DFT results

[GFN1-xTB (tight binding)] Ge3Si2C (space group Imm2, No. 44), at 5 gigapascals (remark: doubtful: so small a gap may close between the k-points): calculated electronic band gap = 0.02 eV
[DFT (r2SCAN)] ordered CdSe0.25S0.25Te0.5 (space group Pm, No. 6), biaxially strained by -2.4% in the (001) plane: a-axis length = 7.096 Å, cell parameter along the b axis = 4.335 Å, unit cell dimension c = 7.899 Å, D_calc = 5.577 g cm⁻³, mean nearest-neighbour distance = 2.635 Å, shortest S–X distance (X in the first shell) = 2.530 Å
[DFT (PBE)] Hf3GeO8 (space group P-4m2, No. 115): calculated electronic band gap = 1.21 eV
[PET-OMat-S (machine-learned potential)] K3LiO2 (space group Pn-3m), at 4 GPa: atomic volume = 18.1 Å^3/atom
[hybrid DFT (HSE06)] MgSnN2 (space group P3m1, No. 156), at 5 gigapascals: calculated minimum vertical band gap = 0.903 eV [expt.: MgSnN2 (alloy, Fm-3m) at ambient pressure: band gap = 2.3 eV]
[DFT (PBEsol)] tetragonal LaOF: formation energy per atom = -3.93 eV per atom [expt.: LaOF (R-3m): formation enthalpy = -1211 kJ/mol, or -4.184 eV/atom (powder, 298 K, oxide melt drop solution calorimetry)]
[DFT (PBE)] MgZn2S2Se (space group P3m1), -1.5% biaxial strain in the (0001) plane: atomic volume = 21.8 Å^3/atom
[DFT (LDA)] ordered PbGeSe1.5Te1.5 (space group Cm, No. 8), uniaxially strained by +3% along [010]: atomic volume = 26.4 Å^3/atom